compound  symmetry  experiment  theory  remark  calculated VBM–CBM gap [eV]
Li4PdIrO6  C2, #5  -  HSE06  -  1.52
Y4PdPS2  P2/m, #10  -  r²SCAN  -  0.00
TiRhIn  P-62m, #189  -  r²SCAN  -  0.00
Rb3Bi2Cl6F3  P-3m1, #164  -  HSE06  -  4.15
Er3GaS6  Cmc21, #36  band gap = 3.08 eV (powder, optical absorption edge)  HSE06  4f levels left out  3.09
Pa6CCl15  I4mm, #107  -  HSE06  -  0.91
Ag2CdSnTe3S  Cm, #8  -  HSE06  -  0.66
Ba5PtSb2  Pnma, #62  -  HSE06  -  0.00
KPu4Cl12  Im-3, #204  -  r2SCAN+rVV10  -  0.00
ZnP2N4  R-3, #148  -  HSE06  -  5.92
LiI  P63/mmc, #194  LiI (rock salt, Fm-3m): band gap = 6.1 eV (mostly low-temperature values)  HSE06  -  5.37
Cs2SmYS4  P2/m  -  HSE06  4f levels left out  3.01